C1b CoMnSb
functional: r2SCAN meta-GGA
computed band gap: 0.0 eV

YbNi2H6 [C2/m]
functional: r2SCAN meta-GGA
computed band gap: 0.0 eV

calomel (dimercury dichloride)
functional: DD-RSH-CAM with spin-orbit coupling
computed band gap: 4.0 eV
experimental value: band gap 3.5 eV

U<sub>3</sub>O<sub>8</sub> (uranium(V,VI) oxide) [No. 63]
functional: r2SCAN+U
computed band gap: 1.6 eV
experimental value: U3O8 (Amm2): band gap 1.89 eV (film, UV-vis spectroscopy)

Au<sub>4</sub>Cs<sub>2</sub>Si [No. 216]
functional: DFT (PBE)
computed band gap: 0.0 eV

CuLiO<sub>4</sub>U [No. 74]
functional: r2SCAN meta-GGA
computed band gap: 0.5 eV

I<sub>2</sub>O<sub>3</sub>Te<sub>4</sub>Ti<sub>6</sub> [No. 71]
functional: r2SCAN+D4
computed band gap: 0.0 eV

Y2TaReN6 [R3]
functional: HSE06 hybrid DFT
computed band gap: 2.2 eV

Ba<sub>2</sub>CoO<sub>6</sub>Sb [No. 139]
functional: HSE06 hybrid DFT
computed band gap: 2.8 eV

ZnMoO<sub>4</sub> (zinc molybdate) [No. 215]
functional: HSE06 hybrid DFT
computed band gap: 5.2 eV
experimental value: ZnMoO4 (wolframite, P2/c): band gap 3.22 eV

Ag<sub>3</sub>Ba<sub>2</sub>P<sub>4</sub>Ta [No. 134]
functional: HSE06 hybrid DFT
computed band gap: 0.0 eV

Cd2Mn3O8 [R-3m]
functional: DFT (PBEsol)
computed band gap: 0.9 eV

Ba5Te3I4 [C2/m]
functional: HSE06 hybrid DFT
computed band gap: 3.1 eV

AgBeP [No. 129]
functional: HSEsol
computed band gap: 1.5 eV

Cs<sub>2</sub>O<sub>7</sub>PbTa<sub>2</sub> [No. 166]
functional: HSE06 hybrid DFT
computed band gap: 4.8 eV

C<sub>7</sub>Cs<sub>2</sub>N<sub>10</sub> [No. 1]
functional: HSE06 hybrid DFT
computed band gap: 3.4 eV